First-principles data

DFT (r2SCAN) gives WIr2 (Cmcm) an average volume per atom of 15 Å³ per atom.
rev-vdW-DF2 predicts that rhombohedral Al$_{2}$SeS (R3m) has an average volume per atom of 23 Å³ per atom.
DFT (r2SCAN) gives hexagonal YNi$_{2}$Cu$_{3}$ (P6/mmm) an average volume per atom of 14 Å³ per atom.
r²SCAN+rVV10 gives cubic K$_{2}$BiTaO$_{6}$ (Fm-3m) an average volume per atom of 13 Å³ per atom.
r²SCAN+rVV10 predicts that rhombohedral Ti$_{3}$As$_{2}$S$_{6}$ (R-3m) has an average volume per atom of 20 Å³ per atom.
DFT (r2SCAN) gives monoclinic Fe$_{2}$AsP (P2$_{1}$/c) an average volume per atom of 13 Å³ per atom.
DFT (r2SCAN) gives tetragonal Tb$_{2}$TiN$_{2}$S$_{2}$ (I4/mmm) an average volume per atom of 16 Å³ per atom.
r²SCAN+D4 gives monoclinic BOCl (P2$_{1}$/c) an average volume per atom of 13 Å³ per atom.
r²SCAN+D4 predicts that monoclinic ThTeCl$_{2}$ (P2$_{1}$/m) has an average volume per atom of 28 Å³ per atom.
DFT (r2SCAN) predicts that orthorhombic RbIrGe (Cmcm) has an average volume per atom of 34 Å³ per atom.
DFT (r2SCAN) predicts that tetragonal Nb$_{4}$PtSiSb$_{2}$ (I4/mcm) has an average volume per atom of 18 Å³ per atom.
DFT (r2SCAN) gives orthorhombic AcTlSi (Imma) an average volume per atom of 28 Å³ per atom.
DFT (r2SCAN) predicts that trigonal TlTiSbO$_{6}$ (P312) has an average volume per atom of 12 Å³ per atom.
r²SCAN+rVV10 gives triclinic MoRe$_{2}$Se$_{4}$ (P-1) an average volume per atom of 21 Å³ per atom.
DFT (r2SCAN) gives hexagonal CsPd$_{2}$Cu$_{2}$As$_{2}$ (P6$_{3}$/mmc) an average volume per atom of 21 Å³ per atom.
DFT-PBE predicts that LaRuGe (P4/nmm) has an average volume per atom of 22 Å³ per atom.
DFT (r2SCAN) gives Pb2LaF7 (Cm) an average volume per atom of 16 Å³ per atom.
DFT (r2SCAN) predicts that monoclinic LiAlAs$_{2}$O$_{7}$ (C2) has an average volume per atom of 11 Å³ per atom.
DFT (r2SCAN) gives hexagonal Pt$_{2}$Si$_{3}$ (P6$_{3}$/mmc) an average volume per atom of 16 Å³ per atom.
DFT (r2SCAN) gives tetragonal Ba$_{3}$MgAl$_{8}$ (P4/mmm) an average volume per atom of 26 Å³ per atom.
r²SCAN+rVV10 gives orthorhombic tin selenide (Cmc2$_{1}$) an average volume per atom of 27 Å³ per atom. As measured, SnSe (Fm-3m) has a volume of 27.27 Å³/atom (diffraction).
DFT (r2SCAN) gives trigonal CaYGeBr (P3m1) an average volume per atom of 29 Å³ per atom.
DFT (r2SCAN) gives Ac2RuIn (Pmmn) an average volume per atom of 31 Å³ per atom.
DFT (r2SCAN) gives tetragonal Hg$_{4}$SF$_{6}$ (P4$_{2}$/nmc) an average volume per atom of 17 Å³ per atom.